Relaxed structures from a DFT study of S on O's site in ZrO2 (P21/c)

They can include metastable forms and reference structures, such as a clean host or a free molecule. Learned potentials proposed many of the starting structures, and made any amorphous part.

A periodic cell (O47SZr24, charge +4), relaxed in HSE06 with forces of up to 0.32 eV/Å left:
72
Lattice="6.0144 -5.2253 -5.2696 6.0144 5.2253 -5.2696 3.4302 0 10.5104" pbc="T T T"
O 8.572 0.896 -7.112
Zr 10.231 -0.273 -6.789
Zr 7.337 2.347 -6.388
Zr 7.326 -2.788 -6.34
O 9.062 -1.732 -5.944
O 10.799 1.259 -5.321
O 11.46 -1.289 -5.2
O 6.194 3.912 -5.182
O 6.231 -1.28 -5.11
O 8.062 1.665 -4.446
O 8.085 -3.463 -4.246
Zr 10.046 -2.524 -4.246
Zr 9.696 2.821 -4.1
Zr 12.09 0.198 -3.782
Zr 6.76 0.259 -3.739
O 8.375 -1.211 -3.29
O 5.314 1.345 -2.757
O 5.486 -3.961 -2.652
O 10.482 1.286 -2.749
O 10.905 -1.351 -2.587
O 5.838 3.875 -2.552
S 8.195 -2.587 -2.472
O 5.704 -1.314 -2.476
O 12.897 0.957 -1.986
O 7.737 0.892 -1.906
O 2.485 0.918 -1.775
Zr 14.539 -0.242 -1.593
Zr 4.15 -0.199 -1.507
Zr 9.499 -0.084 -1.496
Zr 6.575 2.4 -1.151
Zr 6.157 -2.746 -0.979
O 8.146 -1.72 -0.942
O 8.235 3.583 -0.792
O 2.986 -1.705 -0.702
O 4.982 1.271 -0.153
O 10.133 1.278 -0.117
O 10.459 -1.289 0.088
O 5.294 -1.285 0.169
O 7.309 -3.681 0.472
O 7.323 1.67 0.718
O 12.487 1.621 0.758
Zr 8.998 -2.487 1.072
Zr 8.983 2.828 1.107
Zr 0.778 0.07 1.425
Zr 6.173 0.187 1.498
Zr 11.218 0.183 1.534
O 7.775 -1.043 1.8
O 7.735 4.261 1.846
O 12.899 -0.962 1.883
O 2.551 -0.787 1.982
O 9.63 -3.903 2.459
O 4.64 1.224 2.46
O 9.66 1.303 2.488
O 10.088 3.86 2.735
O 4.969 -1.431 2.766
O 10.125 -1.38 2.753
O 6.897 0.88 3.379
Zr 8.556 -0.25 3.717
Zr 3.608 -0.329 3.769
Zr 5.657 2.369 4.108
Zr 5.721 -2.872 4.173
O 7.356 -1.717 4.514
O 7.274 3.55 4.474
O 9.245 -3.98 5.128
O 4.045 1.25 5.059
O 9.178 1.255 5.118
O 4.581 -1.3 5.389
O 6.355 1.687 6.012
Zr 8.032 2.801 6.33
Zr 8.089 -2.405 6.373
Zr 5.198 0.196 6.799
O 6.857 -0.93 7.14

A periodic cell (O47SZr24, charge +4), relaxed in HSE06 with forces of up to 0.20 eV/Å left:
72
Lattice="6.0144 -5.2253 -5.2696 6.0144 5.2253 -5.2696 3.4302 0 10.5104" pbc="T T T"
O 8.578 0.903 -7.12
Zr 10.233 -0.286 -6.795
Zr 7.34 2.348 -6.391
Zr 7.34 -2.819 -6.327
O 9.045 -1.708 -5.942
O 10.782 1.24 -5.324
O 11.449 -1.305 -5.199
O 6.199 3.919 -5.181
O 6.235 -1.283 -5.102
O 8.15 -3.595 -4.417
O 8.062 1.657 -4.446
Zr 9.993 -2.553 -4.254
Zr 9.679 2.838 -4.089
Zr 12.085 0.181 -3.788
Zr 6.76 0.256 -3.74
O 8.342 -1.254 -3.279
O 5.321 1.341 -2.761
O 10.486 1.301 -2.753
O 5.495 -3.96 -2.659
O 10.883 -1.339 -2.588
O 5.704 -1.318 -2.46
O 5.834 3.87 -2.549
S 8.219 -2.509 -2.317
O 12.886 0.947 -1.986
O 7.745 0.879 -1.903
O 2.51 0.935 -1.841
Zr 14.537 -0.244 -1.589
Zr 4.152 -0.195 -1.507
Zr 9.527 -0.028 -1.496
Zr 6.571 2.407 -1.147
Zr 6.112 -2.764 -0.962
O 8.13 -1.693 -0.917
O 8.233 3.585 -0.778
O 2.982 -1.697 -0.698
O 4.993 1.265 -0.162
O 10.148 1.298 -0.112
O 10.45 -1.279 0.09
O 5.278 -1.288 0.186
O 7.299 -3.675 0.466
O 7.328 1.666 0.719
O 12.492 1.624 0.756
Zr 9.014 -2.489 1.107
Zr 8.985 2.831 1.11
Zr 0.801 0.103 1.408
Zr 6.171 0.19 1.499
Zr 11.224 0.186 1.538
O 7.773 -1.048 1.796
O 7.734 4.263 1.845
O 12.895 -0.97 1.88
O 2.546 -0.811 2.006
O 9.631 -3.912 2.467
O 4.63 1.223 2.459
O 9.661 1.3 2.486
O 10.087 3.86 2.736
O 4.971 -1.421 2.772
O 10.121 -1.384 2.75
O 6.895 0.882 3.374
Zr 8.565 -0.247 3.714
Zr 3.605 -0.329 3.775
Zr 5.653 2.374 4.101
Zr 5.741 -2.855 4.171
O 7.366 -1.711 4.514
O 7.275 3.551 4.47
O 9.219 -3.974 5.124
O 4.031 1.265 5.056
O 9.181 1.258 5.111
O 4.584 -1.297 5.389
O 6.359 1.688 5.991
Zr 8.042 2.807 6.327
Zr 8.097 -2.406 6.379
Zr 5.212 0.198 6.788
O 6.864 -0.936 7.134

A periodic cell (O47SZr24, charge +4), relaxed in DD-RSH-CAM with forces of up to 0.25 eV/Å left:
72
Lattice="6.0144 -5.2253 -5.2696 6.0144 5.2253 -5.2696 3.4302 0 10.5104" pbc="T T T"
O 8.588 0.913 -7.133
Zr 10.231 -0.291 -6.793
Zr 7.344 2.348 -6.393
Zr 7.35 -2.822 -6.325
O 9.044 -1.704 -5.931
O 10.783 1.236 -5.324
O 11.443 -1.31 -5.192
O 6.182 3.921 -5.175
O 6.222 -1.285 -5.089
O 8.065 1.66 -4.459
O 8.156 -3.611 -4.441
Zr 9.991 -2.564 -4.255
Zr 9.675 2.836 -4.09
Zr 12.088 0.177 -3.787
Zr 6.766 0.259 -3.743
O 8.337 -1.258 -3.275
O 5.333 1.341 -2.773
O 10.496 1.293 -2.756
O 5.508 -3.961 -2.661
O 10.872 -1.343 -2.581
O 5.822 3.872 -2.545
O 5.686 -1.315 -2.449
S 8.223 -2.493 -2.305
O 12.893 0.958 -1.999
O 2.521 0.948 -1.864
O 7.754 0.891 -1.916
Zr 14.528 -0.245 -1.593
Zr 4.144 -0.193 -1.509
Zr 9.535 -0.019 -1.497
Zr 6.571 2.407 -1.148
Zr 6.096 -2.757 -0.956
O 8.139 -1.699 -0.918
O 8.233 3.579 -0.769
O 2.97 -1.681 -0.681
O 4.995 1.269 -0.165
O 10.162 1.299 -0.122
O 10.433 -1.275 0.102
O 5.27 -1.286 0.192
O 7.29 -3.662 0.468
O 12.5 1.617 0.743
O 7.338 1.657 0.703
Zr 9.012 -2.487 1.117
Zr 8.981 2.831 1.113
Zr 0.804 0.1 1.398
Zr 6.178 0.198 1.499
Zr 11.23 0.185 1.537
O 7.767 -1.048 1.805
O 12.885 -0.983 1.896
O 7.724 4.255 1.854
O 2.542 -0.818 2.02
O 9.64 -3.916 2.454
O 4.64 1.221 2.454
O 9.677 1.299 2.477
O 10.072 3.858 2.743
O 4.959 -1.434 2.782
O 10.108 -1.382 2.763
O 6.909 0.893 3.355
Zr 8.565 -0.246 3.715
Zr 3.608 -0.336 3.779
Zr 5.662 2.37 4.097
Zr 5.752 -2.856 4.176
O 7.359 -1.696 4.528
O 7.267 3.559 4.484
O 4.045 1.269 5.047
O 9.232 -3.976 5.116
O 9.199 1.253 5.106
O 4.569 -1.293 5.396
O 6.368 1.673 5.972
Zr 8.034 2.807 6.327
Zr 8.09 -2.404 6.379
Zr 5.215 0.2 6.786
O 6.851 -0.948 7.149

A periodic cell (O47SZr24, charge +5, atomic moments summing to 0.8 μB), relaxed in r2SCAN with forces of up to 0.35 eV/Å left:
72
Lattice="6.0144 -5.2253 -5.2696 6.0144 5.2253 -5.2696 3.4302 0 10.5104" pbc="T T T"
O 8.437 0.77 -7.052
Zr 10.145 -0.285 -6.822
Zr 7.322 2.384 -6.404
O 9.085 -1.902 -5.907
O 6.081 -3.935 -5.26
O 11.565 -1.216 -5.272
O 10.779 1.205 -5.326
O 6.311 -1.276 -5.193
O 6.186 3.902 -5.192
O 8.024 1.754 -4.398
Zr 10.296 -2.422 -4.304
Zr 9.737 2.857 -4.159
Zr 6.785 0.255 -3.815
Zr 12.148 0.264 -3.737
O 8.597 -1.017 -3.478
S 8.16 -2.448 -2.814
O 5.328 1.308 -2.786
O 5.212 -3.978 -2.699
O 10.507 1.366 -2.749
O 5.798 -1.403 -2.561
O 11.013 -1.292 -2.614
O 5.778 3.819 -2.572
O 7.659 -4.221 -1.947
O 12.886 0.938 -1.882
O 7.689 0.738 -1.84
O 2.486 0.868 -1.762
Zr 4.184 -0.23 -1.565
Zr 14.565 -0.231 -1.568
Zr 9.542 -0.033 -1.557
O 8.295 -1.957 -1.336
Zr 6.6 2.335 -1.203
Zr 6.139 -2.91 -1.063
O 8.269 3.475 -0.955
O 3.075 -1.826 -0.859
O 4.972 1.236 -0.175
O 10.1 1.319 -0.137
O 10.409 -1.258 0.015
O 5.352 -1.313 0.078
O 7.215 -3.442 0.66
O 12.444 1.689 0.764
O 7.202 1.804 0.775
Zr 9.003 -2.49 1.072
Zr 8.972 2.841 1.065
Zr 6.116 0.153 1.475
Zr 11.193 0.214 1.473
O 7.828 -0.891 1.645
Zr 0.731 -0.003 1.588
O 2.629 -0.69 1.679
O 12.847 -0.977 1.846
O 7.83 4.387 1.784
O 9.616 -3.88 2.482
O 9.626 1.344 2.45
O 4.536 1.356 2.473
O 10.097 -1.366 2.65
O 4.934 -1.326 2.698
O 10.114 3.876 2.715
O 6.81 0.839 3.387
Zr 3.428 -0.203 3.692
Zr 8.541 -0.2 3.659
Zr 10.739 -2.753 4.002
Zr 5.67 -2.771 4.138
Zr 5.632 2.385 4.113
O 7.423 -1.761 4.403
O 7.295 3.527 4.418
O 4.005 1.268 5.093
O 9.146 1.252 5.091
O 4.549 -1.255 5.335
O 6.312 1.721 6.021
Zr 8.11 -2.413 6.323
Zr 8.027 2.775 6.302
Zr 5.187 0.172 6.76
O 6.931 -0.872 7.034
